Calculated properties

Task: estimate the r²SCAN result for D022 TaAl₃.
Answer: V/N 16 Å3/atom
In the lab, TaAl3 (I4/mmm) shows a volume of 15.75 Å³/atom (293 K, diffraction).

Task: estimate the LDA result for half-Heusler LuPtSb.
Answer: V/N 22 Å3/atom

Q: What does rSCAN give for rock-salt CsH?
A: The electron effective mass is 0.46 m0.

Task: estimate the PET-OMAD-S (machine-learned potential) result for fluorite-type SrBr₂ (remark: without LO-TO splitting).
Answer: ω_max(Γ) 111 cm-1